Calculated properties

When cubic CaTa2O6 is calculated with HSE06 hybrid DFT, the magnetization M is 0.00 μB/atom. When Ti8O13 [R-3] is calculated with HSE06 hybrid DFT, the maximum local moment m_max is 0.65 Bohr magnetons and the saturation magnetisation μ_0M_s is 0.28 T. When the vanadium manganese germanide V6MnGe [Pm-3] is calculated with r2SCAN meta-GGA, the cell volume per atom is 13.1 Å3/atom. When Lu6In5SbO18 [Cm] (carriers: both) is calculated with HSE06 with spin-orbit coupling where it matters, averaged at 300 K, over all directions, the HSE06 mean hole effective mass mh* is 6.01 m0. When rock-salt LaP [Fm-3m] is calculated with r2SCAN meta-GGA, the ρ_calc is 5.04 g/cm3, the energy above the lowest-energy combination of other phases is -235 meV per atom and the atomisation energy per atom is 5.48 eV/atom. Measurements on LaP (Fm-3m) find a density of 5.22 g/cm³ and a cohesive energy of 1050 kJ/mol (heats of formation). We ran a hybrid's calculation of manganese's light (HSE06 ΔSCF on r²SCAN+U's structure, scaled to measurement) on MgGa2SiN4 [I-42m] and found that its Mn²⁺ photoluminescence (PL) energy is 1.889 eV. When the (011) face of barium calcium zinc oxide Ba7CaZn16O24 [Fmmm] is calculated with r2SCAN meta-GGA, the surface energy per unit area is 0.97 J/m2. When BeSO4 [I-4] is calculated with r²SCAN+rVV10, the cell volume per atom is 11.2 Å3/atom. In the lab, it shows a volume of 11.59 Å³/atom (diffraction). When the beryllium iron oxide Be15FeO16 [Cm] is calculated with r2SCAN meta-GGA, the ρ_calc is 3.24 g/cm3, the energy above the lowest-energy combination of other phases is 61 meV per atom and the atomisation energy per atom is 6.17 eV/atom. We ran r2SCAN meta-GGA on the Ba5Sb2O2(011) surface [Pnma] and found that its surface energy per unit area is 0.52 J/m2. We ran r2SCAN meta-GGA on Al48ZrGe11O96 [C2/m] and found that its cell volume per atom is 10.0 Å3/atom. When B1 YAs is calculated with r2SCAN meta-GGA, the average surface energy γ_avg of the Wulff particle is 0.742 J/m2, the area fraction of the dominant facet family in the Wulff shape is 100 %, the flatness of the minimum-surface-energy crystal shape is 1, the degree of elongation of the equilibrium particle shape is 1, the particle sphericity from the Wulff construction is 0.81 and the nanoparticle formation energy (size 5 nm) is -1.646 eV/atom. We ran the study of doping limits (r²SCAN, against HSE06's band edges) on the bismuth scandium selenide BiScSe3 [P21/m] and found that its upper limit of the Fermi level under n-type doping, measured down from the CBM is 0.26 eV and its lowest Fermi level attainable by p-type doping, referenced to the VBM is 0.12 eV. We ran r2SCAN meta-GGA on Gd3Mo6SbO24 [P1] (remark: the magnetic order is undecided) and found that its magnetization M is 0.62 μB/atom. When V_O in barium hafnium oxide Ba2HfO4 [I4/mmm] is calculated with the study of a defect in DD-RSH-CAM (on r²SCAN+rVV10's structures), the DD-RSH-CAM energy separation between the deepest defect level and the nearer of the VBM and CBM is 2.43 eV and the anion vacancy donor level below the conduction band minimum (DD-RSH-CAM) is 1.11 eV. When the Fe-Co compound Fe3Co5 [P4/mmm] is calculated with r2SCAN meta-GGA, the maximum local moment m_max is 3.06 Bohr magnetons, the saturation magnetisation μ_0M_s is 2.32 T, the absolute DOS spin polarization at EF is 54 % and the energetic preference for ferromagnetism over the lowest-lying alternative ordering is 136 meV per magnetic atom.